SevenNet-l3i5 (machine-learned potential) gives Ag2SbOF5 (Imm2) a formation energy per atom of -1.64 eV per atom. DFT (LDA) predicts that MgHfRuRh (F-43m) has an electronic density of states near the Fermi level (within about 0.2 eV) of 0.544 states/eV per atom and an average electron speed at the Fermi level of 5.550 10⁵ m/s. B1WC predicts that rhombohedral Mg5Se4Te (R3m, no. 160) has a computed minimum direct band gap of 2.368 eV. PBEsol+DMFT gives orthorhombic Zr3VC4 (Cmmm, no. 65) a maximum long-time d-shell magnetic moment in the paramagnetic phase of 0.206 μB, a largest equal-time local magnetic moment of any d shell of 1.737 μB and a quasiparticle mass renormalization of 1.123. Experiment gives unstrained Sn (α, Fd-3m) a band gap of 0.0 eV (0 K). WC gives α-elemental tin (Fd-3m, no. 227) (under uniaxial strain of +1.6% in the [001] direction, other dimensions fixed) a computed bandgap of 0.00 eV. In the lab, Ba2MgWO6 (Fm-3m) shows a = 8.112 Å (single crystal, 300 K, single-crystal X-ray diffraction). DFT (r2SCAN) predicts that double perovskite Ba2MgWO6 (Fm-3m) has a density of 7.196 g/cm3 and a lattice parameter a of 8.114 Å. DFT (r2SCAN) gives rhombohedral RbTlBa2Br6 (R3, no. 146) (cell parameters taken from KTlBa2Br6) a lowest zone-centre optic mode frequency (negative when imaginary) of 30.14 cm-1, a mean high-frequency relative permittivity of 2.857, a n_∞ (orientational average) of 1.690 and a birefringence Δn (n_e − n_o) of -0.021. mBEEF predicts that RhCu3 (P-6m2) has a volume of 12.1 Å^3/atom.